DFT results

formula, symmetry, case, theory, remark, result, experimental value
orthorhombic FeTe2(001) surface, -, t_film = 3.9 Å, vdW-DF-cx, doubtful, density of states within about 0.2 eV of the Fermi level 1.028 states/eV per atom, -
tetragonal CuSnP2 (copper tin phosphide), I-42d, "(110) slab, t_film = 7.9 Å", DFT (LDA), -, work function 5.19 eV, -
monoclinic BaNi2As2 (barium nickel arsenide), C2/m, "(001) slab, t_film = 7.8 Å", DFT-PBE, -, surface energy 0.58 J/m², -
orthorhombic Nb4TaC3N2, Amm2, -, DFT-PBE, -, density of states within about 0.4 eV of the Fermi level 0.584 states/eV per atom; energy of mixing from Nb4TaN5 and Nb4TaC5 in the Amm2 structure -25.55 meV/atom, -
orthorhombic Pb2ZrTiO6 (lead zirconium titanium oxide), Amm2, "(010) slab, t_film = 8.0 Å", DFT (LDA), -, computed smallest direct gap 2.731 eV, -
tetragonal Ba2ZrSnO6 (barium zirconium tin oxide), P4/mmm, "neutral barium vacancy, 30-site supercell", DFT-r2SCAN, -, net spin moment of the cell 2 μB; largest spin moment on one atom 0.144 μB, -
orthorhombic CaMnO3 (calcium manganese oxide), Pnma, "(100) slab, t_film = 5.3 Å", LAK, not the ground state, electron affinity 4.54 eV, -
rhombohedral GeSb2Te4, R3m, "2D sheet, 1L nanosheet", DFT-HSE06, -, computed band gap 0.67 eV, -
tetragonal Ca3BN3(110) surface, P4/mmm, t_film = 12.6 Å, PBE0@PBE, -, electron affinity 1.48 eV, -
monoclinic ordered WSe1.25Te0.75, Pm, "neutral tellurium vacancy (site 2 of 3), 24-site supercell", HSE06@PBE, -, computed widest gap near the Fermi level 0.946 eV; computed gap between filled and empty levels 0.946 eV, -
C15 CaIr2, -, -, DFT-PBEsol, -, lattice constant a 7.487 Å, a = 7.545 Å (powder)
rhombohedral Ti2Pt2GeSi, R3m, "neutral platinum vacancy (next to 3 Ge, 1 Si and 4 Ti), 24-site supercell", DFT-PBEsol, -, mean outward shift of the defect site's first shell of neighbours -0.136 Å; largest shift of a host atom 0.237 Å, -
InGaS2, -, sheet, DFT (LDA), doubtful: it includes the strain energy of another functional's geometry, energy of mixing from GaS and InS as such sheets 12.66 meV/atom, -
antifluorite Li2Te, Fm-3m, "(111) surface, 14.9 Å film", HSE06@PBE, -, computed smallest direct gap 3.767 eV, -
tetragonal CsSnICl2, P4/mmm, -, WC, doubtful: it includes the strain energy of another functional's geometry, energy of mixing from CsSnI3 and CsSnCl3 in the Pm-3m structure 15.40 meV/atom, -
hexagonal LaPd5 intermetallic, P6/mmm, -, DFT-PBE, -, lattice constant a 5.381 Å; lattice constant c 4.506 Å, "a = 5.3, c = 4.431 Å (diffraction)"
tetragonal NbAs (niobium arsenide), I41md, "substitutional molybdenum on the niobium site, x_Mo = 25%", DFT-PBEsol, -, lattice constant a 3.426 Å; lattice constant c 11.43 Å; mean distance from the doped site to its 6 nearest neighbours 2.582 Å; change in volume per atom -2.111 %, -
orthorhombic Mg3AsSb, Pmm2, -, optB88-vdW, doubtful: it includes the strain energy of another functional's geometry, energy of formation -0.51 eV per atom, -
orthorhombic TiPdSi2 (titanium palladium silicide), Pmc21, "(010) slab, t_film = 14.3 Å", DFT-PBEsol, -, density of states within about 0.2 eV of the Fermi level 0.592 states/eV per atom, -
orthorhombic ordered In0.5Al0.5Bi(010) surface, Amm2, t_film = 12.1 Å, DFT-PBEsol, doubtful, density of states within about 0.2 eV of the Fermi level 0.606 states/eV per atom, -
NaLiTaNbO6, R3, "neutral Li vacancy, 40-atom cell", DFT-r2SCAN, -, computed widest gap near the Fermi level 4.629 eV; computed gap between filled and empty levels 0.000 eV, -
rhombohedral VTaC2 (vanadium tantalum carbide), R-3m, "(10-10) slab, t_film = 5.2 Å", DFT-PBE, -, work function 4.25 eV, -
cubic Na2ZnHgH6 (sodium zinc mercury hydride), Fm-3m, -, DFT-PBE, -, density of states within about 0.4 eV of the Fermi level 0.104 states/eV per atom, -
orthorhombic BiIr2NbS8 (bismuth iridium niobium sulfide), Pmn21, "2D sheet, layer count 2", PBE+D3(BJ), doubtful, electron affinity 5.56 eV, -
monoclinic LiCa4GaAs4 (lithium calcium gallium arsenide), Cm, "(010) slab, t_film = 6.4 Å", HSE06@PBE, -, computed band gap 0.95 eV, -
trigonal SrAl2Si2 (strontium aluminum silicide), P-3m1, "substitutional cadmium on the aluminum site, 1 out of 12", DFT-PBE, -, lattice constant a 4.221 Å; lattice constant c 7.474 Å; mean distance from the doped site to its 4 nearest neighbours 2.677 Å; change in volume per atom 1.189 %, -
monoclinic Hf2Ti2NbN5 (hafnium titanium niobium nitride), Cm, -, DFT (LDA), -, density of states within about 0.4 eV of the Fermi level 0.374 states/eV per atom, -
orthorhombic NiCuAl2 intermetallic, Imm2, "(100) slab, t_film = 5.5 Å", PET-OMat-S (machine-learned potential), -, surface energy 1.36 J/m², -
MgHgSe2, R3m, "(11-20) surface, 10.7 Å film", rVV10, doubtful: it includes the strain energy of another functional's geometry, surface energy 0.45 J/m², -
chalcopyrite CuAlTe2(110) surface, -, t_film = 8.5 Å, DFT-HSE06, -, electron affinity 4.01 eV, -
NiAs-type CrSb(11-20) surface, P63/mmc, t_film = 5.9 Å, DFT-PBEsol, -, computed band gap 0.00 eV, "bulk CrSb (P63/mmc): band gap = 0 eV (a metal, no gap)"
rhombohedral ordered Zn0.75Cd0.25Cl2, R-3m, -, DFT (LDA), -, volume 20.8 Å³ per atom, -